DFT results

We ran r²SCAN+U+rVV10 on ferric oxide in Cmc2₁ and found that its heat of formation is -1.5 eV atom⁻¹. As measured, Fe2O3 (hematite, R-3c) has a formation enthalpy of -822 kJ/mol, or -1.7 eV/atom. When Pa₃Os₂RhP₃ in P3m1 is calculated with DFT (r2SCAN), the volume per atom is 18 Å³ per atom. When rubidium germanium bromide in R3m is calculated with r²SCAN+rVV10, the volume per atom is 34 Å³ per atom. When RbGeBr3 (Pna21) is measured, the volume is 34.80 Å³/atom (diffraction). When Zn₂(BO₃)(OH) in P2₁ is calculated with DFT (r2SCAN), the heat of formation is -1.8 eV atom⁻¹. In the lab, it shows a formation enthalpy of -3030 kJ/mol for Zn4B2H2O8 (powder, solution calorimetry in hydrochloric acid). We ran r²SCANh on barium copper sulfur fluoride in P4/nmm and found that its total magnetic moment per atom is 0.0 μ_B/atom. We ran HSEsol on K₄LiAl₅Te₁₀ in I-4 and found that its total magnetic moment per atom is 0.0 μ_B/atom. When EuCr₂Si₂B in P4/mmm is calculated with DFT (PBE), the volume per atom is 15 Å³ per atom. When GdAl₂ in P6/mmm is calculated with DFT (PBE), the total magnetic moment per atom is 0.0 μ_B/atom. When GdAl2 (C15, Fd-3m) is measured, the saturation moment per atom is 2.32 μB. We ran hybrid DFT (HSE06) on LiScZrO₄ in P2/c and found that its computed E_g is 5.8 eV. We ran DFT (r2SCAN) on Co₂Mn₃O₈ in R-3m and found that its maximum local magnetic moment is 2.52 Bohr magnetons, its J_s is 0.26 T and its energetic preference for ferromagnetism over the lowest-lying alternative ordering is -116 meV per magnetic atom. When EuB8O7N4 in P1 is calculated with the learned potential PET-OMATPES, at its own relaxed structure and not DFT's, the volume V after geometry optimisation with a machine-learned force field is 10.35 Å³ per atom, the MLIP formation energy (MLIP-relaxed structures) is -2.172 eV atom⁻¹ and the MLIP energy above competing phases (MLIP-relaxed structures) is 58 meV/atom. We ran hybrid DFT (HSE06) on NaCuSe in P4/nmm and found that its computed E_g is 1.2 eV.